Formula & Symmetry & System & experiment & Method & Remark & Result \\
\hline
BiF₄In & C2/c, #15 & at the lattice parameters of LuInF₄ & - & HSE06 & - & min. optical phonon freq. at Γ (imag. as negative) -75.59 cm-1 \\
CsTe₂Y & R3m, #160 & - & - & M05 & - & calculated electronic band gap 3.01 eV \\
As₂Au₂GeSn & P1, #1 & - & - & r2SCAN & - & crystal density 8.646 g/cc; mean distance to the closest neighbouring atom 2.512 Å; mean interatomic distance between tin and its 4 nearest neighbouring atoms 2.640 Å; mean interatomic distance between germanium and its 4 nearest neighbouring atoms 2.541 Å \\
AsMg₂PSb₂Si₂ & C2, #5 & - & - & HSE06 & - & atomic volume 25.7 Å³/atom \\
Au₃NbTe₄ & P4̄3m, #215 & - & - & r2SCAN & - & atomic volume 30.9 Å³/atom \\
La2GeCN4F2 & C2/m & - & - & r2SCAN & - & calculated electronic band gap 2.56 eV \\
In₂ScZn & P4/mmm, #123 & - & - & PBEsol & - & ΔHf -0.37 eV per atom \\
D019 yttrium trialuminide & P6₃/mmc, #194 & - & - & vdW-DF-cx & - & atomic volume 19.4 Å³/atom \\
CdMg₄O₅ & I4̄m2, #119 & under +2.25% shear between [001] and [100] & - & HSE06 & - & calculated electronic band gap 3.34 eV \\
AlAs₂B & R3m, #160 & -3% axial strain in the [11̄00] direction & - & TASK & - & calculated Eg (direct) 1.119 eV \\
C₃GeSi₂ & Cm, #8 & +2% (001) biaxial strain & - & vdW-DF2 & - & energy relative to the unstrained structure 11.29 meV per atom; mean biaxial stress (tension positive) 7.321 GPa \\
BCaCu & P6̄m2, #187 & - & - & HSE06 & - & calculated electronic band gap 0.00 eV \\
Ba2TaSnO6 & P4/mmm & at 12 GPa & - & r2SCAN-L & - & atomic volume 13.4 Å³/atom \\
lanthanum sesquisulfide (La₂S₃) & P3̄m1, #164 & - & La2S3 (γ, Th3P4-defect structure, I-43d): electronic permittivity = 7, refractive index = 2.8 (at 550 nm) & r2SCAN & - & min. optical phonon freq. at Γ (imag. as negative) 77.32 cm-1; orientationally averaged electronic relative permittivity εr,∞ 6.207; mean long-wavelength refractive index 2.491; extraordinary minus ordinary refractive index -0.038 \\
Al₂MgSe₄ & I4̄, #82 & - & - & evGW0@r2SCAN & - & calculated Eg (direct) 4.448 eV \\
AgCl₇Cs₂ & I4/mmm, #139 & +1.6% axial strain in the [001] direction & - & PBEsol & doubtful & orientationally averaged electronic relative permittivity εr,∞ 5.617; mean long-wavelength refractive index 2.370 \\
Al₄Nb₃TaV₄ & Pmm2, #25 & +0.5% (001) biaxial strain & - & PBEsol & without LO-TO splitting & ω_max(Γ) 508 cm-1 \\
C₃Ir₂NPt₂Sr₄ & Fmmm, #69 & - & - & r2SCAN & doubtful: the cell and its end members may not have kept one structure & enthalpy of mixing ΔH_mix from the Pmmm end members Sr₂IrPtN₂ and Sr₂IrPtC₂ -37.74 meV per atom \\
C₂NZr₃ & I4/mmm, #139 & - & - & PET-OMAD-S (machine-learned potential) & - & G_Hill 152.3 GPa; Hill-averaged Young's modulus 372.9 GPa; second-order elastic constant C11 421.5 GPa; second-order elastic constant C12 165.0 GPa; second-order elastic constant C13 88.49 GPa; second-order elastic constant C33 498.1 GPa \\
Al₃LaNi₂ & P6/mmm, #191 & - & Al3LaNi2 (Cmcm): volume = 17.06 Å³/atom (diffraction) & LDA & - & atomic volume 16.1 Å³/atom \\
Li3Tl & Fm-3m & at 4.5 GPa & - & SCAN & - & density of electronic states g(E) within roughly 0.2 eV on either side of the Fermi level 0.332 states/eV per atom; average Fermi velocity 9.558 10⁵ m/s \\
AsBi₂Sb₅Ti₄ & Amm2, #38 & - & - & PET-OMat-S (machine-learned potential) & without LO-TO splitting & ω_max(Γ) 258 cm-1 \\
CoFeNNiZn & Pmmm, #47 & - & - & PBEsol & - & net magnetic moment μ 0.54 μB per atom \\
SeTe₃WZr & P3m1, #156 & - & - & rVV10 & - & atomic volume 27.7 Å³/atom \\